Calculated properties

We ran DFT-PBE on rhombohedral Mg₂PBr in R3m, #160 (-3% biaxial strain parallel to (112̄0)) and found that its lattice constant c is 20.78 Å, its density is 2.426 g/cm³, its mean distance to the nearest neighbour is 2.487 Å, its shortest distance from Mg to its first shell of neighbours is 2.381 Å, its longest distance from Mg to its first shell of neighbours is 2.481 Å and its strain normal to the (11-20) plane is 2.222 %. We ran DFT-PBEsol on LuGaO3 in P3m1 (-2.4% biaxial strain in the (0001) plane) and found that its lowest optical phonon at the zone centre (negative if imaginary) is 85.17 cm⁻¹, its mean electronic relative permittivity is 4.384 and its long-wavelength refractive index (mean over directions) is 2.094. We ran DFT-r2SCAN on Nb2MoRu9 in P4/mmm (at 2 GPa) and found that its volume is 14.3 Å³/atom. We ran GFN1-xTB (tight binding) on Al6P3As2Sb in C2 (+1.2% shear strain between [010] and [001]) and found that its energy relative to the unstrained cell is 0.414 meV/atom and its shear stress is 0.504 GPa. When tetragonal GaPO₄ in I4̄, #82 is calculated with DFT (LDA), the calculated band gap is 4.51 eV. In the lab, GaPO4 (P3121) shows a band gap of 7.1 eV. When trigonal CdZnS₂ (cadmium zinc sulfide) in P3m1, #156 (P3m1-ordered, unlike-pair fraction 50%) is calculated with SevenNet-0 (machine-learned potential), the energy relative to the P3m1 order with 25% unlike pairs is -1.194 meV/atom. We ran DFT-PBE on monoclinic ZnAl intermetallic in Cm, #8 ((001) plane strained biaxially by +1%, remaining dimensions unchanged) and found that its density of states within about 0.2 eV of the Fermi level is 0.322 states/eV per atom, its energy relative to the unstrained cell is 1.562 meV/atom and its mean in-plane stress, positive in tension is 1.701 GPa. When monoclinic BiNbI₈ (bismuth niobium iodide) in C2/m, #12 is calculated with DFT-PBE (remark: doubtful: the gap is so narrow that the bands may be inverted), the hole mass (harmonic mean over directions) is 0.595 m_e. We ran HSE06@PBE on trigonal Ga₈Se₅S₃ in P3m1, #156 and found that its calculated band gap is 1.78 eV. When HfSnSi2O8 in P2 is calculated with LAK (remark: doubtful: it includes the strain energy of another functional's geometry), the energy of formation is -2.72 eV/atom. We ran PET-MAD-S 1.6 (machine-learned potential) on hexagonal PtSn (-1% axial strain in the [0001] direction) and found that its energy relative to the unstrained cell is 1.778 meV/atom and its uniaxial stress, positive in tension is -2.794 GPa. We ran DFT-PBEsol on Lu2FeCoC2 in Pmmm (-1.2% biaxial strain in the (100) plane) (remark: doubtful: the average over energy may be far from the value at the Fermi level itself, and can even change the other way) and found that its density of states within about 0.2 eV of the Fermi level is 0.646 states/eV per atom.